Calculated properties

Al2CS (space group P-4m2, no. 115), 4.5 GPa; M11; theoretical minimum direct band gap 7.207 eV
Al2O3 (space group C2/m, no. 12), constrained to the Ga2O3 lattice; evGW0@r2SCAN; theoretical minimum direct band gap 6.843 eV; vs measured: unstrained Al2O3 (α, R-3c): band gap = 8.8 eV (300 K)
Al2CO (space group P-4m2, no. 115); WC; theoretical minimum direct band gap 1.200 eV
NaAuCdSiS2Se2 (space group P1), on the lattice of NaAgCdSiS2Se2; DFT (r2SCAN); theoretical minimum direct band gap 2.092 eV
HfPbGe2O8 (space group C2/m, no. 12); hybrid DFT (HSE06); theoretical minimum direct band gap 2.680 eV
Hg2Zn3S5 (space group R3m), -1% uniaxial strain along [11-20]; MS0; theoretical minimum direct band gap 0.889 eV
HfO2 (space group P4_2/nmc, no. 137); M06-2X; theoretical minimum direct band gap 9.363 eV; vs measured: HfO2 (monoclinic, P21/c): smallest direct gap = 5.61 eV (powder, 300 K, diffuse reflectance)
Ba4CdTe5 (space group I4/mmm, no. 139); hybrid DFT (HSE06); theoretical minimum direct band gap 1.555 eV
InBNP (space group P3m1, no. 156), 10 GPa; LAK; theoretical minimum direct band gap 0.520 eV
MgTe2 (space group Pnnm); hybrid DFT (HSE06); theoretical minimum direct band gap 1.471 eV
ZrHf2S3Se3 (space group P3m1, no. 156); HSE06+D3(BJ); theoretical minimum direct band gap 1.892 eV; harmonic mean of the directional hole effective masses 0.524 m_e
HfTiSnO6 (space group P312, no. 149), 1.5 GPa; HISS; theoretical minimum direct band gap 4.977 eV
K3InBr4 (space group I4/mmm, no. 139), ε_biax = +3.6% in the (001) plane, all other strains zero; DSH; theoretical minimum direct band gap 4.723 eV
RbMg4Sb3 (space group P4/mmm, no. 123), 2 GPa; GW (G₀W₀@HSE06); theoretical minimum direct band gap 1.597 eV
SrMg2TeO6 (space group R-3, no. 148), 7.5 GPa; QSGW; theoretical minimum direct band gap 7.878 eV
1T-HfSe2 (space group P-3m1), -1.6% uniaxial strain along [1-100]; rVV10; theoretical minimum direct band gap 1.275 eV; vs measured: unstrained HfSe2 (1T, P-3m1): smallest direct gap = 2.02 eV (reflectivity)